* Mg6S3OSe2 (P1): PBEsol average high-frequency dielectric constant 4.501, directionally averaged long-wavelength refractive index 2.122
* Ca2HgZnSe4 (R3m), at the lattice parameters of Ca2HgZnS4: r2SCAN (remark: doubtful) average high-frequency dielectric constant 5.704, directionally averaged long-wavelength refractive index 2.388
* Ca3In2O6 (I4/mmm), at 6 GPa: LDA average high-frequency dielectric constant 4.286, directionally averaged long-wavelength refractive index 2.070, extraordinary minus ordinary refractive index -0.050
* BeMgCd2TeSe3 (Cm): PBEsol (remark: doubtful) average high-frequency dielectric constant 6.938, directionally averaged long-wavelength refractive index 2.634
* KAlS3 (Cmc2_1), at the lattice parameters of KTlS3: PBEsol (remark: doubtful) average high-frequency dielectric constant 7.390, directionally averaged long-wavelength refractive index 2.719
* MgPb4SSe4 (R3m): PBEsol (remark: doubtful) average high-frequency dielectric constant 8.002, directionally averaged long-wavelength refractive index 2.829
* LuF3 (Pm-3m), Pm-3m starting model: r2SCAN average high-frequency dielectric constant 1.942, directionally averaged long-wavelength refractive index 1.394, extraordinary minus ordinary refractive index 0.000 [measured: LuF3 (Pnma): electronic permittivity 2.453 (along c, 295 K, polarized infrared reflectance), refractive index 1.525 (at 589 nm, only one index listed)]
* Mg2CdZnSe4 (P-4m2), +2% equibiaxial strain in (110), other strain components zero: r2SCAN+D3(BJ) average high-frequency dielectric constant 5.232, directionally averaged long-wavelength refractive index 2.287
* MgGa2Te2Se2 (C2): PBEsol average high-frequency dielectric constant 8.161, directionally averaged long-wavelength refractive index 2.857
* Ca4Mg2Te5S (C2/m): r2SCAN average high-frequency dielectric constant 6.109, directionally averaged long-wavelength refractive index 2.472
* Mg2HgZnTeS3 (Cm): r2SCAN average high-frequency dielectric constant 5.698, directionally averaged long-wavelength refractive index 2.387
* LaCO3F (P-62m): PBEsol average high-frequency dielectric constant 3.364, directionally averaged long-wavelength refractive index 1.834, extraordinary minus ordinary refractive index 0.139
* Rb2KCu3Cl6 (C2/m): PBEsol average high-frequency dielectric constant 2.264, directionally averaged long-wavelength refractive index 1.505
* Pb2Sb2O4IBr (Pm): PBEsol average high-frequency dielectric constant 5.845, directionally averaged long-wavelength refractive index 2.418
* CaPbTe2 (P4/mmm): PBEsol (remark: doubtful) average high-frequency dielectric constant 17.18, average κL at room temperature 3.618 W/mK, κL perpendicular to c at room temperature 3.414 W/mK, lattice contribution to the c-axis thermal conductivity at room temperature 4.026 W/mK, direction-averaged lattice contribution to the thermal conductivity at room temperature with every element isotopically pure 3.656 W/mK, directionally averaged long-wavelength refractive index 4.146
* GaRhF6 (R-3), on the lattice of InRhF6: N12 (remark: doubtful) average high-frequency dielectric constant 3.159, directionally averaged long-wavelength refractive index 1.777
* Al7GaC2O8 (Cm): r2SCAN average high-frequency dielectric constant 3.213, directionally averaged long-wavelength refractive index 1.792
* Ra4As3PH4 (R3m): r2SCAN+D3(BJ) (remark: doubtful) average high-frequency dielectric constant 5.901, directionally averaged long-wavelength refractive index 2.429
* Ca2Ga4Se3S5 (Pm): r2SCAN average high-frequency dielectric constant 5.535, directionally averaged long-wavelength refractive index 2.353
* GaIn2B2N5 (Cm): r2SCAN+D3(BJ) average high-frequency dielectric constant 6.478, directionally averaged long-wavelength refractive index 2.545
* Sr4Sb2O (I4mm), +2.4% equibiaxial strain in (001), other strain components zero: r2SCAN+D3(BJ)-ATM average high-frequency dielectric constant 7.111, directionally averaged long-wavelength refractive index 2.667
* YSc2AlInN5 (Cm): PBEsol average high-frequency dielectric constant 9.061, directionally averaged long-wavelength refractive index 3.010
* MgSe (R3m), [1-100] axis strained uniaxially by +3%: LDA average high-frequency dielectric constant 4.782, directionally averaged long-wavelength refractive index 2.187 [measured: unstrained MgSe (phase not stated): refractive index 2.42 (at 589 nm); unstrained MgSe (rock-salt, Fm-3m): electronic permittivity 5.95]
* GaAlWO6 (P-31c): LDA average high-frequency dielectric constant 5.278, directionally averaged long-wavelength refractive index 2.297, extraordinary minus ordinary refractive index -0.148